According to GGA-PBEsol, Ruddlesden-Popper strontium orthotitanate (#139) has an atomic volume of 13.5 Å^3/atom. When it is measured, the volume is 13.58 Å³/atom (diffraction). At the GGA-PBEsol level, RuCo3Si4 (#146) ((10-10)-plane biaxial strain: +1.5%) shows an atomic volume of 11.4 Å^3/atom. According to GGA-PBE, HfZrSe4 (I-4m2) has an atomic volume of 27.1 Å^3/atom. At the Buckingham (force field) level, titanium dioxide (TiO2) (#154) shows an atomic volume of 21.4 Å^3/atom. As measured, TiO2 (P42/mnm) has a volume of 10.41 Å³/atom (diffraction). According to r²SCAN, TiRuO4 (P-421m) (+1% uniaxial strain along [001]) has an atomic volume of 10.5 Å^3/atom. At the PET-OMat-S (machine-learned potential) level, HfTi2N3 (#71) shows an atomic volume of 10.4 Å^3/atom. At the LDA level, Ni2GaAl (#123) shows an atomic volume of 11.4 Å^3/atom. At the SevenNet-l3i5 (machine-learned potential) level, Mn5Si3-type pentatantalum trisilicide shows an atomic volume of 16.2 Å^3/atom. As measured, Ta5Si3 (I4/mcm) has a volume of 15.44 Å³/atom (diffraction). At the PET-OMat-S (machine-learned potential) level, EuBi3 (#123) ((001)-plane biaxial strain: -1.5%) shows an atomic volume of 31.4 Å^3/atom. According to MACE-MPA-0+D3(BJ) (machine-learned potential), SnGe2SiO8 (#35) ((001)-plane biaxial strain: -2%) has an atomic volume of 9.5 Å^3/atom. At the r²SCAN+rVV10 level, RuNi3Si4 (#6) shows an atomic volume of 12.2 Å^3/atom. According to r²SCAN, Sn2Ge3Si7 (Cm) (+1.5% uniaxial strain along [001]) has an atomic volume of 23.0 Å^3/atom. According to PET-OMat-S (machine-learned potential), CsRbPdIBr5 (#44) has an atomic volume of 36.8 Å^3/atom. At the GGA-PBEsol level, Na6AsPO8 (#195) (under an applied pressure of 5 GPa) shows an atomic volume of 12.4 Å^3/atom. According to GGA-PBEsol, W2TiSi3 (#8) has an atomic volume of 14.3 Å^3/atom. According to PET-MAD-S 1.6 (machine-learned potential), BaLaLi10 (#47) (remark: doubtful: it relaxed to a cell whose proportions differ from the given one's by over 8%) has an atomic volume of 26.5 Å^3/atom. At the GGA-PBEsol level, Fe3CoB4 (Pm) (+1% uniaxial strain along [001]) shows an atomic volume of 7.7 Å^3/atom. According to r²SCAN, 2H-silver has an atomic volume of 17.4 Å^3/atom. In the lab, it shows a volume of 17.81 Å³/atom (diffraction). At the PBE+D3(BJ) level, AlBNP (#187) shows an atomic volume of 14.0 Å^3/atom. According to PBE+D3, LiAlPI (P63mc) has an atomic volume of 26.2 Å^3/atom. According to GGA-PBEsol, GeBiInTe4 (#119) (under an applied pressure of 2 GPa) has an atomic volume of 31.1 Å^3/atom. According to GGA-PBEsol, Cs2HfZrBr6 (P-3m1) has an atomic volume of 31.4 Å^3/atom. According to GGA-PBEsol, strontium metaniobate (SrNb2O6) (#123) ((001)-plane biaxial strain: +0.75%) has an atomic volume of 13.8 Å^3/atom. As measured, unstrained SrNb2O6 (P21/c) has a volume of 13.18 Å³/atom (diffraction). At the GGA-PBE level, Ca2ZnO3 (#71) shows an atomic volume of 12.8 Å^3/atom. According to SevenNet-0 (machine-learned potential), Zr3GeO8 (#47) has an atomic volume of 12.5 Å^3/atom. In the lab, Zr3GeO8 (I-42m) shows a volume of 10.91 Å³/atom (diffraction). At the PET-MAD-S 1.6 (machine-learned potential) level, InSi2NbO8 (I-4m2) shows an atomic volume of 10.6 Å^3/atom. At the LDA level, Hg2AsBr (#160) shows an atomic volume of 30.2 Å^3/atom. At the LDA level, epsilon-Cu3Sn (#59) shows an atomic volume of 13.4 Å^3/atom. When it is measured, the volume is 14.05 Å³/atom (diffraction). At the CHGNet 0.3.0+D3(BJ) (machine-learned potential) level, Al4P2AsSb (#25) (under an applied pressure of 2 GPa) shows an atomic volume of 21.8 Å^3/atom. According to MACE-MPA-0 (machine-learned potential), Sr2ZrRuO6 (#87) ((001)-plane biaxial strain: -1.5%) has an atomic volume of 13.2 Å^3/atom. According to PBE+U, Cu5CoO4 (#41) has an atomic volume of 12.5 Å^3/atom. According to GGA-PBE, PbCdSe2 (#160) has an atomic volume of 34.6 Å^3/atom.